Benchmark for LiSbS2 (R-3)

Lattice constant c: calculated: r²SCAN 9.395 Å | lab: 9.207 Å (experimental cell quoted from the ICSD)
Lattice constant a: calculated: r²SCAN 14.02 Å | lab: 13.902 Å (experimental cell quoted from the ICSD)